DFT results

At the PBEsol+U+SOC level, Pu2O2S (P-3m1) shows a calculated band gap of 0.98 eV.
At the r2SCAN meta-GGA level, Ga2Cu4HfSc (P4/mmm) shows a density of states N(E) averaged over approximately E_F ± 0.2 eV of 0.549 states/eV per atom.
At the HSE06 hybrid DFT level, Hf2NiAl3 (R-3m) shows a density of states N(E) averaged over approximately E_F ± 0.2 eV of 0.518 states/eV per atom, a G_Hill of 95.30 GPa, a Hill Young's modulus E_H of 232.2 GPa, an elastic constant C11 of 260.6 GPa, an elastic constant C12 of 63.31 GPa and an elastic constant C13 of 77.37 GPa.
At the r2SCAN meta-GGA level, Co2Pt5Zr (I4/mmm) (ferromagnetic (100) planes stacked antiferromagnetically) shows an atomic volume of 15.0 Å^3/atom.
At the TASK level, YbLiTe2 (Fd-3m) shows a hole effective mass (harmonic mean over directions) of 0.416 m_0.
At the optB88-vdW level, C2H6Mg (P2_1/c) (remark: doubtful: it includes the strain energy of another functional's geometry) shows a formation energy per atom of -0.13 eV per atom.
At the PET-OMat-S (machine-learned potential) level, NiTa4 (I4/m) shows an elastic constant C44 of 47.51 GPa, a Voigt-Reuss-Hill Poisson ratio ν_VRH of 0.398, an isotropic aggregate V_P of 4.045 km s⁻¹, a polycrystalline shear wave velocity of 1.665 km s⁻¹ and an elastic Debye temperature θ_D of 218.6 K.
According to r2SCAN meta-GGA, Au7Zr (Fm-3m) has a bulk modulus B of 149 GPa.
According to PET-MAD-S 1.6 (machine-learned potential), rock-salt HgSe (Fm-3m) has an atomic volume of 23.9 Å^3/atom. In the lab, HgSe (F-43m) shows a volume of 28.15 Å³/atom (diffraction).
According to r²SCANh, PdCs2O2 (Immm) (lattice parameters set to Rb2PdO2 values) has a calculated minimum direct band gap of 2.570 eV.
At the DFT (PBEsol) level, BiNb2S6 (C2/m) ((001) in-plane biaxial strain of -1.5%) shows a calculated band gap of 0.00 eV.
At the r²SCAN-L level, PtCoGeSi3 (R3m) shows a formation energy per atom of -0.27 eV per atom.
According to SOGGA, Al4C2SSe (I-4) has a hole effective mass (harmonic mean over directions) of 0.427 m_0, a G_Hill of 62.28 GPa, a Hill Young's modulus E_H of 157.9 GPa, an elastic constant C11 of 169.7 GPa and an elastic constant C12 of 81.57 GPa.
At the r2SCAN meta-GGA level, WTiCN (R3m) shows a formation energy per atom of -0.80 eV per atom.
At the HSE06 hybrid DFT level, MnFe3Ni8 (Fmmm) (+3% shear strain between [001] and [010]) shows a magnetic moment of 1.60 μB/atom.
At the BEEF-vdW level, SnTa2Se4 (C2/m) (remark: doubtful: it includes the strain energy of another functional's geometry) shows a formation energy per atom of -0.58 eV per atom.